crystal & symmetry & system & method & remark & result & expt. \\
\hline
SiTa & Cmcm & - & HISS & - & density of states within about 0.2 eV of the Fermi level 0.370 states/eV per atom; mean Fermi velocity 7.639 10⁵ m/s & - \\
HS2Sb & C2/m & +0.8% biaxial strain in the (010) plane & BEEF-vdW & without LO-TO splitting & top optical phonon 2594 cm⁻¹ & - \\
AgAl2CuS4 & I-42m & on the lattice of AgCuAl2Se4 & PBEsol+D3(BJ) & - & calculated band gap 0.71 eV & - \\
Ba3Se5V & I4/mcm & - & DFT (LDA) & - & largest spin moment on one atom 0.899 μB & - \\
Fe & Fm-3m & - & LAK & doubtful & volume 10.4 Å³ per atom & volume 11.58 Å³/atom (diffraction) \\
Ca3S8SiSr3 & R-3m & - & SevenNet-0 (machine-learned potential) & - & elastic constant C44 32.56 GPa; Poisson's ratio (Hill average) 0.272; longitudinal speed of sound in a polycrystal 5.597 km/s; transverse speed of sound in a polycrystal 3.131 km/s; elastic Debye temperature 352.0 K & - \\
MoCo2 & Cmcm & - & DFT-PBEsol & - & volume 11.6 Å³ per atom & - \\
AsBIn3Sb3 & Pm & - & DFT-r2SCAN & - & calculated band gap 0.00 eV & - \\
CIn2NSc4 & P-3m1 & - & PET-MAD-S 1.6 (machine-learned potential) & - & energy of formation -1.03 eV per atom & - \\
Ge4NiPd4PtRu2 & I-42m & - & r²SCAN+rVV10 & - & density of states within about 0.4 eV of the Fermi level 0.695 states/eV per atom & - \\
SrO3 & Aea2 & at 5 GPa & DFT-HSE06 & - & calculated band gap 4.57 eV & - \\
GeSbSc & P4/nmm & - & DFT-PBEsol & - & lowest optical phonon at the zone centre (negative if imaginary) 84.58 cm⁻¹; resistivity from phonons at 300 K (in the basal plane) 22.63 μΩ cm; resistivity from phonons at 300 K (along c) 73.81 μΩ cm; electron-phonon coupling constant λ 0.730; electrons' mean free path at 300 K 4.169 nm & - \\
Cl6MnPt & R-3 & - & TASK & - & largest spin moment on one atom 4.521 μB & - \\
Sc3ZnO & Pm-3m & - & DFT-r2SCAN & - & energy of formation -1.54 eV per atom & - \\
Au3In & Pmmn & at 3 GPa & rMS-RPBEl & - & density of states within about 0.2 eV of the Fermi level 0.294 states/eV per atom & - \\
SeTe5Ti3 & R3 & - & r²SCAN+D3(BJ) & - & energy of formation -0.90 eV per atom & - \\
ordered Hf1.25Zr0.75S & Cm & - & optPBE-vdW & - & density of states within about 0.4 eV of the Fermi level 0.361 states/eV per atom; energy of mixing from Zr2S and Hf2S in the P-3m1 structure 0.088 meV/atom & - \\
Cd2SnO4 & Pbam & - & DFT (LDA) & - & volume 12.4 Å³ per atom & volume 12.51 Å³/atom (diffraction) \\
B4NbTi3 & Cm & - & SevenNet-l3i5 (machine-learned potential) & - & transverse speed of sound in a polycrystal 4.982 km/s; elastic Debye temperature 742.4 K & - \\
ordered Ge0.25Si0.75 & P-4m2 & - & DFT-PBEsol & - & volume 20.6 Å³ per atom & - \\
Rb2CaSnO4 & P2/m & - & mBEEF & - & calculated band gap 2.60 eV & - \\
4H-CSi & P63mc & - & DFT-r2SCAN & - & lattice constant a 3.077 Å; lattice constant c 10.07 Å; density 3.225 g/cm³; mean distance to the nearest neighbour 1.884 Å; shortest distance from Si to another atom 1.883 Å & a = 3.073, c = 10.053 Å (4H, 300 K, X-ray diffraction), density 3.16 g/cm³ (4H) \\
Cu2Ir2Ni & C2/m & - & DFT-PBEsol & doubtful: it relaxed to a cell whose proportions differ from the given one's by over 8%; without LO-TO splitting & top optical phonon 281 cm⁻¹ & - \\
K2AgIrCl6 & P-3m1 & +1% uniaxial strain along [1-100], other dimensions held & DFT-PBEsol & - & energy relative to the unstrained cell 0.207 meV/atom; uniaxial stress, positive in tension 0.238 GPa & - \\